{"compound": "K2NiF4-type Ba₂RuO₄", "space_group": "I4/mmm", "expt.": "a = 3.99, c = 13.43 Å (powder, X-ray diffraction)", "method": "PBEsol", "calculated density [g/cc]": 7.094, "mean NN distance [Å]": 2.189, "lattice parameter a [Å]": 3.932, "length of lattice vector c [Å]": 13.31, "mean bond length between the Ba site and its 7 nearest neighbours [Å]": 2.754}
{"compound": "In2PAs", "space_group": "Pmn21", "method": "r2SCAN+rVV10", "formation energy from the elements [eV per atom]": -0.35}
{"compound": "GeSi7C8", "space_group": "P3m1", "method": "GFN1-xTB (tight binding)", "remark": "without LO-TO splitting", "highest phonon wavenumber at q = 0 (without LO–TO splitting) [1/cm]": 778}
{"compound": "hexagonal Nb₆AlSiC₄", "space_group": "P6̄m2", "method": "PET-MAD-S 1.6 (machine-learned potential)", "bulk modulus B_0 [GPa]": 202}
{"compound": "tetragonal CrNbCN", "space_group": "P4/mmm", "method": "MACE-MPA-0 (machine-learned potential)", "remark": "not the ground state", "formation energy from the elements [eV per atom]": -0.45}
{"compound": "MgCdZn8O10", "space_group": "P3m1", "method": "MACE-MPA-0 (machine-learned potential)", "formation energy from the elements [eV per atom]": -1.63}
{"compound": "monoclinic Cd₃ZnSe₄", "space_group": "Cm", "method": "Stillinger-Weber (force field)", "modulus of rigidity (Hill average) [GPa]": 31.13, "Hill-averaged Young's modulus [GPa]": 79.00, "ν_VRH": 0.269, "longitudinal sound velocity v_l (polycrystalline) [km/s]": 4.173, "S-wave velocity of the polycrystalline material [km/s]": 2.346, "Debye temperature (elastic) [K]": 261.1}
{"compound": "orthorhombic Zn₃S₂Se", "space_group": "Imm2", "system": "ε_biax = -3% in the (010) plane, all other strains zero", "method": "PBEsol", "mean NN distance [Å]": 2.295, "minimum first-shell distance around Zn [Å]": 2.278, "longest center-to-vertex distance in the Zn coordination polyhedron [Å]": 2.395}
{"compound": "cubic Zn₃O₄", "space_group": "Fd3̄m", "system": "ε_biax = +2.4% in the (111) plane, all other strains zero", "method": "RPBE", "ΔE vs. the undeformed cell [meV atom⁻¹]": 11.21, "average in-plane stress (tensile positive) [GPa]": 5.989}
{"compound": "CdI2-type FeCl₂", "expt.": "FeCl2 (R-3m): volume 21.91 Å³/atom (diffraction)", "method": "rev-vdW-DF2", "cell volume per atom [A^3/atom]": 20.1}
{"compound": "hcp Ru", "space_group": "P63/mmc", "system": "+1.12% shear strain between [0001] and [1-100]", "method": "PBEsol", "remark": "without LO-TO splitting", "highest phonon wavenumber at q = 0 (without LO–TO splitting) [1/cm]": 264}
{"compound": "orthorhombic BaPbZr₂O₆", "space_group": "Pmm2", "system": "ε_[001] = +1.6%, uniaxial", "method": "MACE-MPA-0 (machine-learned potential)", "cell volume per atom [A^3/atom]": 15.5}
{"compound": "rhombohedral In₄TeSe₂S", "space_group": "R3m", "system": "ε_biax = -1.5% in the (0001) plane", "method": "PBE+D3(BJ)", "computed E_g (direct) [eV]": 0.349}
{"compound": "CuAu-I-type Ga₂AsSb", "method": "r²SCAN", "remark": "without LO-TO splitting", "highest phonon wavenumber at q = 0 (without LO–TO splitting) [1/cm]": 245}
{"compound": "YAlO3", "space_group": "R32", "expt.": "YAlO3 (perovskite, Pnma): formation enthalpy -1813.4 kJ/mol, or -3.7589 eV/atom (298 K)", "method": "r2SCAN+rVV10", "remark": "doubtful: it includes the strain energy of another functional's geometry", "formation energy from the elements [eV per atom]": -3.49}
{"compound": "monoclinic WCrB₈", "space_group": "C2/m", "method": "PBEsol", "lattice parameter a [Å]": 7.440, "unit-cell edge length b [Å]": 2.904, "length of lattice vector c [Å]": 7.406, "calculated density [g/cc]": 6.766, "mean NN distance [Å]": 1.831, "β angle of the conventional unit cell [deg]": 98.55}
{"compound": "ZnSiN2", "space_group": "P3m1", "system": "+2.25% biaxial strain in the (0001) plane", "method": "GW (G0W0@PBE)", "computed E_g (direct) [eV]": 1.221}
{"compound": "Co4Al3Si", "space_group": "R3", "method": "SevenNet-l3i5 (machine-learned potential)", "cell volume per atom [A^3/atom]": 11.9}
{"compound": "YAg", "space_group": "Cmcm", "expt.": "YAg (Pm-3m): formation enthalpy -53.6 kJ/mol", "method": "PET-MAD-S 1.6 (machine-learned potential)", "formation energy from the elements [eV per atom]": -0.32}
{"compound": "monoclinic Mg₂CdZn₃O₆", "space_group": "Cm", "system": "ε_biax = +0.5% in the (001) plane", "method": "PBE", "computed E_gap [eV]": 0.96}
{"compound": "Na2WO4", "space_group": "Fd-3m", "system": "at 10 GPa", "method": "PBE", "computed E_g (direct) [eV]": 5.238}
{"compound": "monoclinic Ti₄Mo₄C₅", "space_group": "Cm", "system": "ε_biax = -1% in the (010) plane", "method": "PBE", "lattice parameter a [Å]": 10.30, "unit-cell edge length b [Å]": 6.135, "length of lattice vector c [Å]": 5.990, "calculated density [g/cc]": 6.793, "mean NN distance [Å]": 2.089, "minimum first-shell distance around C [Å]": 2.074}
{"compound": "EuPbTe2", "space_group": "R-3m", "method": "PBE", "largest local magnetic moment (spin contribution) [Bohr magnetons]": 6.638}
{"compound": "NbW2MoS8", "space_group": "Imm2", "system": "-3% uniaxial strain along [001]", "method": "PBE+D3(BJ)", "computed E_gap [eV]": 0.00}